Simulation summary

Ba<sub>15</sub>MnO<sub>4</sub>F<sub>24</sub> [Cm, no. 8] by PBE0 => mass per unit volume 4.74 g cm⁻³, formation energy with respect to competing phases 71 meV per atom
CaAuBi [F-43m] by r²SCANh => magnetic moment per atom 0.0 μB per atom
tetradymite (Bi<sub>2</sub>Te<sub>2</sub>S) by vdW-DF-cx => cell volume per atom 31 Å³ per atom [expt.: volume = 32.29 Å³/atom (diffraction)]
Gd<sub>6</sub>FeBi<sub>2</sub> [P-62m, no. 189] by r²SCAN => cell volume per atom 29 Å³ per atom [expt.: volume = 28.42 Å³/atom (230 K, diffraction)]
GdY<sub>3</sub>Fe<sub>4</sub>O<sub>12</sub> [Pm, no. 6], (001) slab by r²SCAN+U => CO adsorption energy at a metal or metalloid cation site -0.47 eV
BiAlSe<sub>3</sub> [Ama2, no. 40] by HSE => calculated smallest direct gap 2.52 eV, calculated electronic band gap E<sub>g</sub> with SOC included 1.59 eV
WAl4 [Cm], (041) surface by r²SCAN => surface energy γ 1.6 J/m²
AgHg<sub>2</sub>GaTe<sub>4</sub> [I-42m, no. 121] by r²SCAN+rVV10 => mass per unit volume 6.98 g cm⁻³, formation energy with respect to competing phases 3 meV per atom, cohesive energy per atom 2.44 eV/atom
Sc<sub>2</sub>TeS<sub>2</sub> [Immm, no. 71] by HSE06 with spin-orbit coupling => minimum direct gap minus fundamental gap from HSE06 with spin-orbit coupling 0.61 eV, decrease in the HSE06 bandgap on including SOC 0.09 eV
Ti<sub>2</sub>In<sub>2</sub>N [R-3m, no. 166] by GGA-PBEsol => heat of formation -0.9 eV/atom
V<sub>8</sub>Ga [C2/m, no. 12] by r²SCAN => magnetic moment per atom 0.0 μB per atom
BaPd<sub>2</sub>Bi<sub>2</sub> [P2<sub>1</sub>/m, no. 11], (100) slab by r²SCAN => r2SCAN molecular adsorption energy of H<sub>2</sub>S -0.71 eV
GeSb<sub>2</sub>Se<sub>4</sub> [R3m, no. 160] by the study of doping limits (r²SCAN+rVV10, against HSE06's band edges) => n-type doping limit below the CBM 0.482 eV, E<sub>F</sub> − E<sub>V</sub> at the p-type doping limit 0.07 eV
Co<sub>2</sub>Sn<sub>13</sub> [P-1, no. 2], (001) slab, without spin polarization by r²SCAN => surface energy γ 0.5 J/m²
MgP<sub>4</sub> [P2<sub>1</sub>/c, no. 14], (110) slab by r²SCAN => surface energy γ 0.8 J/m²
Ba1 N2 Ti1 [P4/nmm] by r²SCAN => mass per unit volume 5.55 g cm⁻³, formation energy with respect to competing phases -117 meV per atom, cohesive energy per atom 5.60 eV/atom